Simulation summary

SnGe4Si3 (P63mc) / DFT-HSE06 / calculated band gap: 0.5 eV
BaSr₂ONF (Pnma, orthorhombic) / DFT-HSE06 / calculated band gap: 2.6 eV
WAl₆ (Cmcm, orthorhombic) / DFT-r2SCAN / calculated band gap: 0.0 eV
LiAgZn₄Al₂O₈ (Pc, monoclinic) / DFT-HSE06 / calculated band gap: 3.0 eV
Ru₂NbO₆ (P4̄2₁m, tetragonal) / DFT-r2SCAN / calculated band gap: 0.0 eV
KBe6IBr12 (R-3) / DFT-HSE06 / calculated band gap: 4.1 eV
Pr2Br5 (P21/m) / r²SCAN+rVV10 (remark: 4f levels left out) / calculated band gap: 0.6 eV
4H-tin(IV) sulfide / HSE06+D3 / calculated band gap: 2.0 eV; vs expt.: band gap = 2.22 eV (4-layer polytype, optical absorption)